{"compound": "hexagonal WRu3", "space_group": "P63/mmc", "method": "r2SCAN+SOC", "heat of formation [eV/atom]": -0.05}
{"compound": "cubic BaFeO3", "space_group": "Pm-3m", "system": "at 3 GPa", "method": "DFT-PBEsol", "atomic volume [Å³ per atom]": 11.5, "experiment": "BaFeO3 (R3m) at ambient pressure: volume 13.08 Å³/atom (293 K, diffraction)"}
{"compound": "orthorhombic B4PAsSb2", "space_group": "Amm2", "method": "PET-OMAD-S (machine-learned potential)", "shear modulus (VRH average) [GPa]": 86.07, "isotropic Young's modulus in the Voigt–Reuss–Hill (VRH) scheme [GPa]": 208.6, "Poisson's ratio (Hill)": 0.212, "Vickers hardness predicted by an empirical model [GPa]": 13.00, "longitudinal sound velocity v_l (polycrystalline) [km s⁻¹]": 6.583, "polycrystalline transverse sound velocity [km s⁻¹]": 3.981}
{"compound": "Mg2Sn2P3Sb", "space_group": "C2", "method": "hybrid DFT (HSE06)", "calculated energy gap [eV]": 1.52}
{"compound": "tetragonal RbLiGa2S4", "space_group": "I-4", "method": "PBE0", "calculated energy gap [eV]": 4.26}
{"compound": "Be3CdTe4", "space_group": "P-43m", "system": "on the lattice of Be3ZnTe4", "method": "WC", "remark": "without LO-TO splitting", "maximum zone-center phonon frequency (no LO-TO splitting) [cm⁻¹]": 512}
{"compound": "hexagonal TaB4", "space_group": "P63/mmc", "method": "PET-OMAD-S (machine-learned potential)", "atomic volume [Å³ per atom]": 8.6}
{"compound": "monoclinic Au2In2S3Se", "space_group": "C2", "method": "MS0", "calculated minimum direct band gap [eV]": 1.880}
{"compound": "rhombohedral RbIrS2", "space_group": "R-3m", "method": "DFT (r2SCAN)", "atomic volume [Å³ per atom]": 24.9}
{"compound": "rhombohedral KInO2", "space_group": "R3m", "method": "DFT-PBEsol", "remark": "without LO-TO splitting", "maximum zone-center phonon frequency (no LO-TO splitting) [cm⁻¹]": 469}
{"compound": "Na2SeI4", "space_group": "I4/mmm", "method": "DFT-PBEsol", "C44 [GPa]": -0.16}
{"compound": "Cd4SnS3Se2", "space_group": "Imm2", "method": "DFT (LDA)", "remark": "doubtful: it includes the strain energy of another functional's geometry", "heat of formation [eV/atom]": -0.52}
{"compound": "rhombohedral KYS2", "space_group": "R-3m", "system": "(11-20) biaxial strain, ε = +2%", "method": "DFT (LDA)", "lowest optical-branch frequency at the BZ center (negative for an imaginary mode) [cm⁻¹]": 100.8}
{"compound": "rhombohedral SrZrN2", "space_group": "R-3m", "method": "RPA@r2SCAN", "heat of formation [eV/atom]": -1.47}
{"compound": "rhombohedral GaAl3BAs5", "space_group": "R3m", "method": "r2SCAN+SOC", "remark": "doubtful: it includes the strain energy of another functional's geometry", "heat of formation [eV/atom]": -0.36}
{"compound": "tetragonal MgCdTe2", "space_group": "P-4m2", "system": "(001) biaxial strain, ε = +2.4%", "method": "PBEsol+D3", "atomic volume [Å³ per atom]": 33.5}
{"compound": "orthorhombic InGaPSb", "space_group": "Pmm2", "method": "DFT-PBEsol", "lowest optical-branch frequency at the BZ center (negative for an imaginary mode) [cm⁻¹]": 50.86, "orientation-averaged phonon thermal conductivity at 300 K [W/m-K]": 15.12, "direction-averaged lattice contribution to the thermal conductivity at 300 K with every element isotopically pure [W/m-K]": 15.33}
{"compound": "hexagonal SnGe", "space_group": "P-6m2", "method": "r2SCAN+rVV10", "calculated energy gap [eV]": 0.00}
{"compound": "trigonal Mg3Zn5S5Se3", "space_group": "P3m1", "method": "GAM", "direction-averaged hole mass m_h (harmonic mean) [mₑ]": 0.460}
{"compound": "rhombohedral MgCd3S2Se2", "space_group": "R3m", "method": "DFT (r2SCAN)", "remark": "without LO-TO splitting", "maximum zone-center phonon frequency (no LO-TO splitting) [cm⁻¹]": 320}
{"compound": "trigonal CoNiCuAl3", "space_group": "P3m1", "system": "(11-20) biaxial strain, ε = +0.8%", "method": "EAM (force field)", "atomic volume [Å³ per atom]": 13.5}
{"compound": "trigonal Sn2GeSe3", "space_group": "P3m1", "method": "DFT (LDA)", "lowest optical-branch frequency at the BZ center (negative for an imaginary mode) [cm⁻¹]": 37.00}
{"compound": "tetragonal TaAu", "space_group": "P4/nmm", "system": "+2.4% uniaxial deformation along [100], cell otherwise fixed", "method": "AM05", "DOS within ~0.2 eV of E_F [states/eV per atom]": 0.773, "mean Fermi velocity ⟨v_F⟩ [10⁵ m/s]": 5.081}
{"compound": "monoclinic SbSBr", "space_group": "C2/m", "system": "under 4 GPa", "method": "r2SCAN+D3(BJ)", "lowest optical-branch frequency at the BZ center (negative for an imaginary mode) [cm⁻¹]": 58.90}